Computed values

crystal & symmetry & system & theory & remark & volume [Å³/atom] & experimental value \\
\hline
La$_3$Al$_4$Ge$_2$ & P-62m, No. 189 & - & r2SCAN meta-GGA & - & 23.1 & - \\
SrCdOTe & P63mc & - & HSE06 hybrid DFT & - & 26.0 & - \\
Pb$_3$SSe$_2$ & P-3m1, No. 164 & - & r2SCAN meta-GGA & - & 28.5 & - \\
Sc$_3$CoAl$_3$Ge$_2$ & P-62m, No. 189 & - & SCAN+rVV10 & - & 16.6 & - \\
HfAlC$_2$ & P4/mmm, No. 123 & uniaxial strain ε = -1.2% along [001] & DFT (PBEsol) & - & 11.2 & - \\
Mo5WCo2 & P-4m2 & - & EAM (force field) & - & 15.3 & - \\
Co$_5$IrNi$_2$Si$_4$ & I-42m, No. 121 & - & DFT (PBEsol) & - & 12.2 & - \\
Ba$_3$Sr & Cmmm, No. 65 & - & HSE06 hybrid DFT & - & 64.4 & - \\
HfZrN2O & I4mm & - & DFT-LDA & - & 17.0 & - \\
Zr$_8$MgAl & P4/m, No. 83 & - & DFT-LDA & - & 20.9 & - \\
CoAg$_3$C$_6$N$_6$ & P-31m, No. 162 & - & DFT-LDA & doubtful: it relaxed to a cell whose proportions differ from the given one's by over 8% & 15.6 & - \\
AgYAl & P6$_3$/mmc, No. 194 & - & HSEsol+SOC & - & 21.2 & - \\
wurtzite magnesium telluride & - & - & MACE-MPA-0 (machine-learned potential) & - & 34.5 & volume = 32.42 Å³/atom (diffraction) \\
Hf$_2$CrIn & P4/mmm, No. 123 & uniaxial strain ε = +1.6% along [100] & r2SCAN meta-GGA & - & 19.1 & - \\
AuIn & Pm-3m & - & optB88-vdW & - & 21.8 & - \\
V$_2$TiSiC$_4$ & P3m1, No. 156 & - & DFT (PBEsol) & - & 11.3 & - \\
Li3PO4 & I-42m & - & r2SCAN meta-GGA & - & 9.6 & Li3PO4 (Pnma): volume = 9.89 Å³/atom (diffraction) \\
Mg$_2$Pd$_3$Sb & P-3m1, No. 164 & biaxial ε$_∥$ = +1.2%, (0001) plane & HSE06 hybrid DFT & - & 16.8 & - \\
TaCu & Pmmn, No. 59 & - & DFT (PBEsol) & - & 14.8 & - \\
ZnSnBi$_2$ & R3m, No. 160 & - & HISS+SOC & - & 34.4 & - \\
Co$_4$NbV$_3$ & I4/mmm, No. 139 & - & PET-OMat-S (machine-learned potential) & - & 12.4 & - \\
orthorhombic NiGe & Pnma & +2% uniaxial strain along [001] & HSEsol & - & 12.9 & unstrained NiGe (Pnma): volume = 13.40 Å³/atom (diffraction) \\
BiSeBr & P21/m & - & HSE06+D3 & - & 33.3 & - \\
TaNbCu3In3 & No. 99 & - & r2SCAN meta-GGA & - & 17.1 & - \\
stannite CZGeS & - & - & HSE06 hybrid DFT & - & 18.9 & - \\
Pb$_3$Zn$_2$Se$_5$ & R3m, No. 160 & biaxial ε$_∥$ = -1%, (0001) plane & rVV10 & - & 28.3 & - \\
Sc2GaN3 & P3m1 & - & r2SCAN-L & - & 13.5 & - \\
Mo$_2$Ru$_4$AgAl & R-3m, No. 166 & - & DFT (PBEsol) & - & 14.2 & - \\
Ti$_2$VAlC$_2$ & P6$_3$mc, No. 186 & - & r2SCAN+SOC & - & 12.0 & - \\
AuPd4In & P3m1 & - & DFT (PBEsol) & - & 16.0 & - \\
Ti$_2$MoRu & P4/mmm, No. 123 & - & rev-vdW-DF2 & - & 15.0 & - \\
Ga$_3$Al$_2$As$_5$ & I-4m2, No. 119 & - & DFT (PBEsol) & - & 22.8 & - \\